Compound, Space group, Theory, Result, experiment
ScRu, "Imma, #74", r²SCAN, formation energy -0.46 eV per atom, "ScRu (Pm-3m): formation enthalpy = -89 kJ/mol (powder, direct synthesis calorimetry)"
CsTl2MnCl5, "I4/mcm, #140", r2SCAN+U+rVV10, mean Bader charge (Cs) 0.86 e; mean Bader charge (Tl) 0.75 e; mean Bader charge (Mn) 1.39 e; mean Bader charge (Cl) -0.75 e, -
Tl4USe4, C2/m, r2SCAN+rVV10, hole mass (along b) 1.0 m_e; hole mass (at 3° from a) 31 m_e, -
Sr3Cu2Sb4, "C2/m, #12", r2SCAN+rVV10, shear modulus 20.1 GPa; Young's modulus 52.4 GPa; Poisson ratio 0.30; density 5.70 g/cm³; hydrostatic bulk modulus 40.5 GPa; universal anisotropy index 1.4, -